Task: estimate the optB86b-vdW result for a slab cut parallel to the (100) plane of ordered W0.5Mo0.5Si2 (film thickness ca. 8 Å, Miller indices {001} in the underlying tetragonal lattice, As substitution at the outermost Si positions).
Answer: work function Φ 4.94 eV

Task: estimate the DFT (r2SCAN) result for the (110) surface of RhAl3 (space group P4/mmm) (10.1 Å film).
Answer: work function Φ 4.56 eV

Q: What does DFT (LDA) give for a slab cut parallel to the (11-20) plane of AuPd (thickness ≈ 8 Å, Zn substituted for the outermost Au)?
A: The work function Φ is 4.97 eV.

Q: What does DFT-PBEsol give for the ordered Zr0.5Ti0.5N(110) surface (space group P4/mmm) (thickness t = 4.5 Å)?
A: The work function Φ is 2.03 eV.

Task: estimate the PBE+D3(BJ) result for a (001) film of AuO2 (about 7 Å thick, with Ag for the outermost Au).
Answer: work function Φ 6.54 eV

Q: What does DFT-PBE give for the GeSi4C(11-20) surface (space group P3m1) (thickness t = 5.4 Å)?
A: The work function Φ is 4.69 eV.

Q: What does DFT-PBEsol give for a (010)-oriented surface of costibite (CoSbS) (thickness t = 9.6 Å)?
A: The work function Φ is 4.31 eV.

Task: estimate the DFT-PBEsol result for a slab cut parallel to the (110) plane of PtAu (thickness ≈ 8 Å, Al substituted for the outermost Au).
Answer: work function Φ 4.97 eV

Task: estimate the DFT-PBE result for the Al3Pt2Nb(110) surface (space group Pmc2_1) (thickness t = 7.4 Å).
Answer: work function Φ 4.52 eV

Q: What does PBE+D3 give for the AlGaInSb3(100) surface (space group Imm2) (thickness t = 6.7 Å) (remark: doubtful)?
A: The work function Φ is 4.60 eV.

Q: What does PBE+D4 give for P substituting for Te (site 5 of 6) in a sheet of InSb3Te6 (16.7% P) (remark: doubtful)?
A: The work function Φ is 5.04 eV.

Task: estimate the PBE+D3(BJ) result for a free-standing 2D crystal of WNbS4 (space group Pm) (4-layer).
Answer: work function Φ 5.96 eV

Q: What does r2SCAN+rVV10 give for the TiLiO2(001) surface (space group I4_1/amd) (thickness t = 8.4 Å)?
A: The work function Φ is 2.29 eV.

Task: estimate the r2SCAN+rVV10 result for the D019 Co3Mo(10-10) surface (space group P6_3/mmc) (thickness t = 13.3 Å) (remark: doubtful).
Answer: work function Φ 4.61 eV

Task: estimate the DFT-PBEsol result for the CuAg(001) surface (space group P4/nmm) (thickness t = 7.2 Å).
Answer: work function Φ 4.40 eV

Q: What does DFT-PBE give for Ge incorporated on the Sc sublattice (3-fold site) in a sheet of Sc2SeTe2 (x_Ge = 25%) (remark: doubtful)?
A: The work function Φ is 5.65 eV.

Q: What does DFT (r2SCAN) give for a (110) film of NiAl (about 12 Å thick, with Sn for the outermost Al)?
A: The work function Φ is 4.25 eV.

Task: estimate the DFT-PBE result for the (11-20) surface of ZrNbCN (space group R3m) (9.6 Å film).
Answer: work function Φ 3.26 eV

Task: estimate the DFT (r2SCAN) result for the Bi2In2Ni3(001) surface (space group C2/m) (thickness t = 15.4 Å).
Answer: work function Φ 4.25 eV

In the lab, the (110) surface of Cu (Fm-3m) shows a work function of 4.7 eV (fcc, (110) face).
Q: What does WC give for the Cu(110) surface (thickness t = 6.3 Å)?
A: The work function Φ is 4.46 eV.

Q: What does DFT-PBE give for the (10-10) surface of L11 PtCu (space group R-3m) (5.5 Å film)?
A: The work function Φ is 5.08 eV.

Q: What does DFT (LDA) give for the (110) surface of FePtNi2 (space group Pmmm) (4.2 Å film)?
A: The work function Φ is 5.48 eV.

Q: What does DFT-PBEsol give for the (11-20) surface of Si2CGe (space group R3m) (10.0 Å film)?
A: The work function Φ is 4.50 eV.

Task: estimate the DFT (LDA) result for a slab cut parallel to the (0001) plane of NiPt2 (around 13 Å thick, {111} surface in the parent cubic setting, substitutional Ir on the outermost Pt sites).
Answer: work function Φ 5.80 eV

Q: What does PBE+D3(BJ) give for the (001) surface of β-SbO2 (space group C2/c) (6.5 Å film)?
A: The work function Φ is 4.84 eV.

Task: estimate the DFT (r2SCAN) result for a slab cut parallel to the (10-11) plane of Ti2O (thickness ≈ 11 Å, Ni substituted for the outermost Ti).
Answer: work function Φ 4.24 eV

Experimentally, ZrN (Fm-3m) has a work function of 3.9 eV.
Task: estimate the rev-vdW-DF2 result for the (001) surface of rock-salt ZrN (space group Fm-3m) (9.1 Å film).
Answer: work function Φ 2.41 eV

Q: What does DFT-PBEsol give for the TiSi(010) surface (space group Cmmm) (thickness t = 6.2 Å)?
A: The work function Φ is 3.66 eV.

Task: estimate the RPBE result for the NiZrGe2(100) surface (space group Pmn2_1) (thickness t = 3.9 Å).
Answer: work function Φ 4.12 eV

Experiment gives TiTe2 (1T-CdI2 type, P-3m1) a work function of 5.5 eV ((001) face, very-low-energy electron diffraction).
Task: estimate the PBEsol+D3(BJ)-ATM result for a free-standing 2D crystal of CdI2-type TiTe2 (4-layer).
Answer: work function Φ 4.85 eV

Task: estimate the DFT-PBE result for the (100) surface of CoNiSi4 (space group P4/nmm) (5.7 Å film).
Answer: work function Φ 4.86 eV

Q: What does DFT (LDA) give for a (100) film of RuB2 (about 7 Å thick, with Co for the outermost Ru)?
A: The work function Φ is 5.30 eV.